DFT results

Formula, Space group, Case, Theory, Remark, Result, experimental value
GaAgOTe, "R3m, no. 160", -, SCAN, -, DOS near EF (about ±0.2 eV) 0.292 states/eV per atom, -
ZrSiC2, "P3m1, no. 156", P3m1 order with 38% unlike pairs, DFT-PBEsol, -, average electron effective mass 0.28 m₀, -
SnPb2S2Se, "Imm2, no. 44", +3% biaxial strain in the (001) plane, DFT-PBEsol, -, E(ε) − E(0) 13.85 meV per atom; avg. in-plane stress (+ = tension) 2.817 GPa, -
GaIn5PAs5, "P3m1, no. 156", -, DFT-PBEsol, -, lattice parameter along the a axis 4.233 angstrom; c-axis lattice parameter 20.77 angstrom; ρ_calc 5.407 g/cc; avg. NN distance rNN 2.567 angstrom; distance from phosphorus to the closest atom in its first coordination shell 2.544 angstrom; longest P bond length in the first coordination shell 2.576 angstrom, -
AlIn2Sb3, "P3m1, no. 156", -, rSCAN, doubtful: it includes the strain energy of another functional's geometry, heat of formation -0.24 eV atom⁻¹, -
sodium tetrabromogallate (NaGaBr4), "Cmcm, no. 63", -, PBEsol+D3(BJ), doubtful: it includes the strain energy of another functional's geometry, heat of formation -1.31 eV atom⁻¹, -
VO2(B), C2/m, +1.6% biaxial strain in the (001) plane, DFT-PBE, -, magnetic moment 0.33 μ_B/atom, -
zinc-blende CdTe, F-43m, +1.5% biaxial strain in the (001) plane, DFT-PBEsol, without LO-TO splitting, highest Γ-point phonon frequency 141 cm⁻¹, unstrained CdTe (F-43m): highest zone-centre phonon 141 cm⁻¹ (Raman scattering)